Computed values

Calculations on cubic AlLiSi [F$\bar{4}$3m] with GGA-PBEsol yield a mean atomic volume of 17.2 Å³ per atom. In experiments on AlLiSi (F-43m), the volume is 17.38 Å³/atom (diffraction).

With GGA-PBEsol, we obtain for tetragonal LaOCl (lanthanum oxychloride) [P4/nmm] (under 4.5 GPa) a CBM effective mass of 0.62 mₑ.

Calculations on cubic AgMo$_{3}$ [Pm$\bar{3}$m] with GGA-PBEsol yield a bulk resistivity at room temperature of 12.0 μΩ cm.

Calculations on AlN (aluminum nitride) ((0001) in-plane biaxial strain of +1.2%) with HSE yield a computed minimum direct band gap of 5.228 eV. In experiments on unstrained AlN (2H, P63mc), the band gap is 6.2 eV (300 K).